Hf₃TiSe₅Te₃ (P3m1, trigonal), Cl(Se) (site 5 of 5), 20% Cl substitution | HSE06+D3(BJ) | electronic DOS in a window of about ±0.4 eV centered on the Fermi energy: 0.312 states/eV per atom
Bi₅S₇ (C2/m, monoclinic), V(S)⁰ (site 3 of 4), 36-atom supercell, S-rich conditions | DFT (LDA) (remark: doubtful: it includes the strain energy of another functional's geometry) | ΔE_f: 1.30 eV
V₂Mo₂C₃ (C2/m, monoclinic) | mBEEF (remark: doubtful: it includes the strain energy of another functional's geometry) | heat of formation: -0.30 eV per atom
Mn2Cr3FeO8 (R-3m), neutral Fe-on-Cr antisite, 28-atom cell, from the pure elements | DFT-HSE06 (remark: doubtful: it includes the strain energy of another functional's geometry) | ΔE_f: 1.67 eV
Ba₂Mg₁₇ (R-3m, rhombohedral), V(Ba)⁰, 38-atom supercell, Ba-rich conditions | mBEEF (remark: doubtful: it includes the strain energy of another functional's geometry) | ΔE_f: 2.79 eV
CoAsTe (P213), S substituting for As, 1 in 16 | DFT-r2SCAN | unit-cell edge length a: 5.984 angstrom | average bond length at the dopant site (4 nearest neighbors): 2.425 angstrom | relative change in mean atomic volume: -0.237 %
δ-Pd₂Al₃, Sb(Pd), 1-in-12 replacement | rev-vdW-DF2 | electronic DOS in a window of about ±0.4 eV centered on the Fermi energy: 0.222 states/eV per atom
MAX-phase Nb₂GaC, Ti(Nb), 1-in-16 replacement | DFT-PBEsol | electronic DOS in a window of about ±0.4 eV centered on the Fermi energy: 0.394 states/eV per atom
MgZn₃O₄ (Cmcm, orthorhombic), V(O)⁰ (site 2 of 2), 32-atom supercell | PBEsol0 | computed maximum bandgap in the neighbourhood of the Fermi energy: 3.743 eV | computed ε(lowest unoccupied) − ε(highest occupied): 3.743 eV [measured: MgZn3O4 (alloy, P63mc): band gap 3.83 eV (film, optical absorption)]
LiIrBi2O6 (R3), neutral O interstitial, 30-atom cell | r2SCAN-L | electronic DOS in a window of about ±0.4 eV centered on the Fermi energy: 0.393 states/eV per atom
Fe4CoGa (P4/mmm), Zn substituting for Ga, 1 in 4 | DFT-r2SCAN | electronic DOS in a window of about ±0.4 eV centered on the Fermi energy: 0.600 states/eV per atom | spin polarization near the Fermi level: -50.50 % | largest local magnetic moment (spin contribution): 2.912 μB
Li₂GeS₃ (Imm2, orthorhombic) | N12 | average volume per atom: 19.6 Å^3/atom